Calculated properties

## Ti8Mn2Fe3Ir3Pb2 (space group I4/mmm)
DFT (r2SCAN) results
largest local moment: 4.04 Bohr magnetons
μ_0M_s: 0.30 T
magnitude of the spin polarisation P at the Fermi energy: 29 %
energy of the lowest non-ferromagnetic order relative to the ferromagnetic state: 9 meV per magnetic atom

## TlYO$_2$ (space group R-3m, #166)
DFT (r2SCAN) results
formation energy: -2.57 eV/atom

## HfMoB$_4$ (space group P6/mmm, #191)
DFT (r2SCAN) results
atomic volume: 9.3 Å3/atom

## Mg$_3$HfBe$_2$B$_{26}$ (space group C2, #5)
G₀W₀@r2SCAN results
calculated G0W0 band gap: 1.45 eV

## CrVO4-type titanium orthosilicate
the study of doping limits (r2SCAN, against HSE06's band edges) results
p-type doping limit above the VBM: 1.46 eV
E$_C$ − E$_F$ at the n-type doping limit: -0.83 eV

## silver difluoride (AgF$_2$) (space group Fmm2, #42)
HSE06+D3 results
atomic volume: 14.6 Å3/atom
measured: AgF2 (Pbca): volume = 13.80 Å³/atom (diffraction)

## Sc5SbSe5 (space group C2/m)
r2SCAN, with faces that a learned potential relaxed and DFT didn't results
5 nm particle formation energy from slabs optimized with a machine learning potential rather than DFT: -1.625 eV/atom

## ordered AlSe$_{0.5}$S$_{0.5}$ (space group R3m, #160)
hybrid DFT (HSE06) results
calculated band-gap energy: 2.24 eV